In the lab, CuAlO2 (delafossite, R-3m) shows a thermal conductivity of 3.5 W/(m K) (298 K, bulk material).
Task: estimate the DFT-r2SCAN result for CuAlO2 [P63/mmc].
Answer: r2SCAN phonon thermal conductivity in the a direction at 300 K from Boltzmann transport theory 53.18 W/(m K), component of the lattice thermal conductivity tensor along b at 300 K (DFT-r2SCAN, BTE) 53.18 W/(m K), κ_L along c at 300 K (r2SCAN-BTE) 86.12 W/(m K), phonon MFP at 50% of cumulative κ_L at 300 K from the Boltzmann transport equation with r2SCAN 98.8 nm, average lattice thermal conductivity κ_L at 300 K without isotope scattering (Boltzmann transport equation, r2SCAN) 65.41 W/(m K) and relative weight of four-phonon processes in the scattering of heat-conducting phonons at 300 K (r2SCAN Boltzmann transport) 6.0 %

Q: What does r2SCANh give for ZnTa2O6 [P42/nmc]?
A: The magnetization M is 0.00 μB/atom.

Task: estimate the DFT-r2SCAN result for La5Mg2N6 [P63/mmc].
Answer: mean atomic volume 16.9 Å³ per atom

Task: estimate the DFT-PBEsol result for ScPt2Si [Cmcm].
Answer: mean atomic volume 15.6 Å³ per atom

Q: What does DFT-r2SCAN give for SrAl4O7 [C2/c]?
A: The optical permittivity ε_opt is 2.66, the frequency of the lowest-lying optic mode at the zone centre is 100 cm-1 and the highest zone-centre vibrational frequency including the LO shift is 1016 cm-1.

Task: estimate the DFT-r2SCAN result for Ti4NbN5 [C2/m].
Answer: mean atomic volume 9.7 Å³ per atom

Task: estimate the r2SCAN+U result for the (001) surface plane of K4Ni3F10 [I4/mmm].
Answer: ionization energy 5.83 eV

Task: estimate the DFT-HSE06 result for LiMg2NTe [P4/mmm].
Answer: calculated band gap 1.82 eV

Q: What does DFT-r2SCAN give for Mg4CdS5 [R-3m]?
A: The D_calc is 3.38 g cm⁻³, the signed distance to the hull of all other phases (positive above) is 27 meV atom⁻¹ and the atomization energy per atom is 3.75 eV per atom.

Task: estimate the r2SCAN+rVV10 result for Be2PF [R-3m].
Answer: D_calc 2.19 g cm⁻³, signed distance to the hull of all other phases (positive above) 146 meV atom⁻¹ and atomization energy per atom 4.43 eV per atom

Task: estimate the DFT-r2SCAN result for MgAuZn2 [F-43m].
Answer: D_calc 9.18 g cm⁻³, signed distance to the hull of all other phases (positive above) 77 meV atom⁻¹, atomization energy per atom 2.26 eV per atom and DOS(E_F) 0.24 per eV per atom

Q: What does derived from AMSET without the carriers' screening of phonons (r2SCAN's bands fitted to HSE06's, with spin-orbit coupling), and from the phonons' Boltzmann equation (r2SCAN+U) give for Mg2Ni3O8 [C2/m]?
A: The ZT_max (p-type, T = 600 K, κ_ph scaled from 300 K) is 0.020.

Q: What does DFT-r2SCAN give for the (10-14) surface plane of ScTiN2 [R-3m]?
A: The surface energy σ is 1.41 J/m².

Q: What does Boltzmann equation in r2SCAN+U give for Co2VO4 [P41] (temperature: 300)?
A: The mode-averaged phonon linewidth normalized by frequency at 300 K in r2SCAN with a Hubbard U correction is 2.2 % and the relative contribution of phonon coherences to the lattice thermal conductivity at 300 K (BTE, r2SCAN+U) is 5.59 %.

Q: What does PBEsol+U+V (U and V by linear response) give for FeSbO4 [Cmmm] (element: Fe)?
A: The largest magnetic moment on any atom calculated with PBEsol+U+V is 3.96 μB.

Q: What does DFT-HSE06 give for Li3Hf4Ni4In3Sn [R3m]?
A: The enthalpy of formation is -0.46 eV per atom.

Task: estimate the r2SCAN+rVV10 result for MgCd3Sb8 [C222].
Answer: D_calc 5.91 g cm⁻³, signed distance to the hull of all other phases (positive above) 25 meV atom⁻¹ and atomization energy per atom 2.43 eV per atom

Task: estimate the DFT-r2SCAN result for the (10-10) surface plane of Zr5IrSb3 [P63/mcm].
Answer: work function Φ 4.19 eV

Task: estimate the DFT-r2SCAN result for ordered Ba0.5Ca0.5Ag2 [P6/mmm].
Answer: compression modulus 43 GPa

Q: What does DFT-r2SCAN give for MgAlF5 [C2/c]?
A: The mean atomic volume is 11.2 Å³ per atom.

Task: estimate the r2SCANh result for RbHf6(CN2)2F21 [Cm].
Answer: static dielectric constant ε_0 9.0

Task: estimate the DFT-HSE06 result for MgIn3SnP5 [P1].
Answer: calculated E_g^dir 1.69 eV

Q: What does rev-vdW-DF2 give for Re3H [Immm]?
A: The magnetization M is 0.00 μB/atom.

Q: What does DFT-HSE06 give for Mg2Ga2Sb2TeSe [Pm]?
A: The calculated band gap is 1.47 eV.

Q: What does r2SCAN+rVV10 give for V7SbO20 [P4/n]?
A: The mean atomic volume is 11.9 Å³ per atom.

Task: estimate the DFT-HSE06 result for CaAlTiN3 [Cmcm].
Answer: calculated E_g^dir 2.13 eV, D_calc 3.53 g cm⁻³ and signed distance to the hull of all other phases (positive above) 325 meV atom⁻¹

As measured, CaGeO3 (P-1) has a volume of 14.31 Å³/atom (diffraction).
Task: estimate the DFT-r2SCAN result for wollastonite-type CaGeO3.
Answer: mean atomic volume 14.5 Å³ per atom

Q: What does DFT-r2SCAN give for ordered Ta0.75Nb0.25S2 [Imm2]?
A: The lowest principal plasma energy is 1.09 eV, the second-highest principal plasma energy divided by the highest is 0.87, the solar absorptance of a flat surface is 69 %, the −Re(ε)/Im(ε) at a wavelength of 1064 nm is 0.00, the reflectance R at λ = 1064 nm is 18 % and the polarization contrast in reflectance at 1064 nm is 13 points.

Task: estimate the r2SCAN+rVV10 result for MoO2F [P3121].
Answer: enthalpy of formation -2.38 eV per atom

Task: estimate the DFT-PBEsol result for the (21-30) surface plane of HfTe [P-6m2].
Answer: surface energy σ 1.34 J/m²

Q: What does DFT-r2SCAN give for Mg3HfNi8Ga4 [Pmmm]?
A: The enthalpy of formation is -0.36 eV per atom.

Q: What does DFT-PBEsol give for YbMg5Pd [Cmcm]?
A: The compression modulus is 46 GPa.